Fe-Co compound Fe$_{2}$Co, thin film exposing the (010) face, parent-cubic {110} orientation, thickness of about 8 Å, with replacement of the outermost iron by aluminum; r²SCAN; magnetization M: 1.36 μB/atom
W-Mo compound W$_{5}$Mo (space group Cmmm); PET-OMat-S (machine-learned potential); heat of formation: 0.00 eV per atom
Li-Au-Sn compound LiAuSn$_{2}$ (space group P-3m1), Cd at the Li position (Cd$_{Li}$), site fraction 1/9; LDA; N(E) within ~0.4 eV of E$_{F}$: 0.343 states/eV per atom
Sn$_{5}$SiC$_{6}$ (space group P31m); PBEsol; ρ: 6.476 g/cm3; average distance from each atom to its closest neighbor: 2.049 angstrom; a-axis length: 6.012 angstrom; lattice parameter c: 5.683 angstrom; average distance from Si to its 4 nearest neighbors: 1.910 angstrom; average distance from Sn to its 4 nearest neighbors: 2.177 angstrom
ordered K$_{0.5}$Na$_{0.5}$H(110) surface (space group P4/mmm), slab thickness = 7.7 Å; optB88-vdW; surface energy σ: 0.21 J m-2
TaSiC$_{2}$ (space group P3m1), neutral Ta vacancy (V$_{Ta}$) (site 2 of 3), 36-atom host supercell; PW91; N(E) within ~0.4 eV of E$_{F}$: 0.309 states/eV per atom
BeBrCl (space group Ima2); r2SCAN+D3(BJ); ρ: 2.841 g/cm3; average distance from each atom to its closest neighbor: 2.080 angstrom; a-axis length: 5.358 angstrom; lattice parameter b: 5.409 angstrom; lattice parameter c: 10.03 angstrom; average distance from Cl to its 2 nearest neighbors: 2.025 angstrom
SrZnO2 (space group Pnma), (001) surface, 11.3 Å film; PBEsol; VBM depth below vacuum: 5.41 eV
CsNdTe2 (space group R-3m), (11-20) surface, 4.6 Å film; PBEsol (remark: not the ground state); vacuum work function: 4.39 eV
zinc blende ZnTe(110) surface, slab thickness = 13.1 Å; PBE; EA: 3.65 eV; vs measured: ZnTe (cubic, F-43m): electron affinity 3.53 eV (298 K)
ordered Al$_{0.5}$In$_{2.5}$GaN$_{3}$As (space group Imm2); PBEsol; heat of formation: -0.10 eV per atom
Ge$_{2}$BiSbTe$_{5}$(010) surface (space group Cm), slab thickness = 12.1 Å; r²SCAN; EA: 3.96 eV
NbWS$_{4}$ (niobium tungsten sulfide) (space group Cm), two-dimensional crystal, N = 2 layers; optB88-vdW; vacuum work function: 6.18 eV
fcc Ag; r²SCAN; N(E) within ~0.2 eV of E$_{F}$: 0.258 states/eV per atom; mean magnitude of the group velocity on the Fermi surface: 14.71 10⁵ m/s
ordered Mg$_{0.5}$Zn$_{0.5}$F$_{2}$(100) surface (space group P-42$_{1}$m), slab thickness = 7.1 Å; LDA; EA: 4.95 eV
ordered Ga$_{0.5}$Al$_{0.5}$As, thin film exposing the (11-20) face, parent-cubic {110} orientation, thickness of about 8 Å, with replacement of the outermost arsenic by antimony; PBE; calculated VBM–CBM gap: 0.53 eV
LiInTe2 (space group P3m1), neutral In-on-Te antisite (next to 3 In and 1 Li), 36-atom cell, from the pure elements; optB88-vdW (remark: doubtful: it includes the strain energy of another functional's geometry); E$_{form}$: 1.72 eV
SrRuO$_{3}$ (strontium ruthenium oxide) (space group Pnma); MACE-MPA-0 (machine-learned potential); average volume per atom: 12.5 Å^3/atom; vs measured: volume 12.08 Å³/atom (diffraction)
NbO (niobium oxide) (space group Pm-3m), (110) slab, slab thickness = 4.0 Å; PBEsol; N(E) within ~0.2 eV of E$_{F}$: 0.823 states/eV per atom
Bi$_{2}$Se (bismuth selenide) (space group P-3m1), neutral Se vacancy (V$_{Se}$) (6-fold site), 36-atom host supercell; r²SCAN; average outward displacement of the defect's nearest neighbors: 0.115 angstrom; maximum displacement of a host atom from its unrelaxed position: 0.165 angstrom
CsScF4(100) surface (space group I-4m2, #119), film 4.1 angstroms in thickness; PBE; EA: 1.70 eV
CdGeN$_{2}$ (space group P3m1); PET-OMat-S (machine-learned potential); average volume per atom: 14.0 Å^3/atom
2H-Si$_{0.5}$Ge$_{0.5}$, neutral Si on the Ge site (Si$_{Ge}$), 48-atom host supercell, Ge-rich regime; PET-OMat-S (machine-learned potential); E$_{form}$: -0.10 eV
Co$_{2}$AsI(11-20) surface (space group P-6m2), slab thickness = 5.4 Å; PBE; calculated VBM–CBM gap: 0.00 eV